| formula | space group | case | method | remark | result | experiment |
|---|---|---|---|---|---|---|
| InGaBi2 | P-4m2, no. 115 | - | PBE | - | lowest optical phonon at the zone centre (negative if imaginary) 25.59 cm⁻¹ | - |
| Nb2W2Se5Te3 | Pm | - | r²SCAN+D3(BJ) | - | volume 23.2 Å³/atom | - |
| RuCuAl12 | Amm2, no. 38 | pressure: 10 GPa | PBEsol | - | density of states within about 0.4 eV of the Fermi level 0.389 states/eV per atom | - |
| InGaTe2 | I4/mcm | +3.6% biaxial strain in the (001) plane | r2SCAN | - | energy relative to the unstrained cell 10.22 meV/atom; mean in-plane stress, positive in tension 1.440 GPa | - |
| W3MoSe8 | P-6m2, no. 187 | - | rVV10 | doubtful | density 8.284 g/cm³ | - |
| layered perovskite Sr2Nb2O7 | Cmc2_1, no. 36 | (100) plane strained biaxially by -1.5% | PET-OMAD-S (machine-learned potential) | - | energy relative to the unstrained cell 2.971 meV/atom; mean in-plane stress, positive in tension -2.391 GPa | - |
| α-HgI2 | P42/nmc | -1.2% biaxial strain in the (001) plane | vdW-DF-cx | doubtful: it relaxed to a cell whose proportions differ from the given one's by over 8% | volume 37.1 Å³/atom | unstrained HgI2 (P42/nmc): volume 39.46 Å³/atom (diffraction) |
| CdHgS2 | P3m1 | - | PET-OMat-S+D3(BJ) (machine-learned potential) | - | volume 25.6 Å³/atom | - |
| SnGeO4 | Pnc2, no. 30 | (001) plane strained biaxially by +3% | revTPSS | - | calculated band gap 0.95 eV | - |
| Ag | Fm-3m, no. 225 | - | EAM (force field) | - | shear modulus (Hill average) 29.87 GPa; Young's modulus (Hill average) 81.79 GPa; elastic constant C11 124.8 GPa; elastic constant C12 93.83 GPa; elastic constant C44 46.28 GPa; Poisson's ratio (Hill average) 0.369 | shear modulus 30 GPa (bulk), Young's modulus 75.8 GPa (fcc, average), C11 122 GPa (fcc), C12 89.7 GPa (fcc, single crystal, 298 K), C44 46.1 GPa, Poisson's ratio 0.37 (polycrystal, 295 K) |
| Li2CoGeO4 | P2/m, no. 10 | [010] axis strained uniaxially by +2% | PBEsol | - | longest distance from Ge to its first shell of neighbours 1.975 Å; mean transverse strain -0.467 % | - |
| Co4Cu | Cm, no. 8 | - | SevenNet-0 (machine-learned potential) | - | bulk modulus 156 GPa | - |
| Ga2PAs | P3m1, no. 156 | [11-20]–[1-100] shear strain: +4.5% | PET-OMat-S+D3(BJ) (machine-learned potential) | - | lowest optical phonon at the zone centre (negative if imaginary) 58.00 cm⁻¹ | - |
| Pb3Zr2TiO9 | Pm, no. 6 | (010) plane strained biaxially by +1.6% | r2SCAN | - | longest distance from Zr to its first shell of neighbours 2.336 Å; strain normal to the (010) plane -1.182 % | - |
| LiNbS2 | P-6m2 | -1% biaxial strain in the (0001) plane | PBEsol | - | density of states within about 0.4 eV of the Fermi level 0.326 states/eV per atom; energy relative to the unstrained cell 1.988 meV/atom; mean in-plane stress, positive in tension -1.853 GPa | - |
| rutile HfO2 | - | (001) plane strained biaxially by +1.2% | PBE | - | lowest optical phonon at the zone centre (negative if imaginary) 94.33 cm⁻¹; mean electronic relative permittivity 4.631 | unstrained HfO2 (phase not stated): electronic permittivity 4 (from refractive index squared) |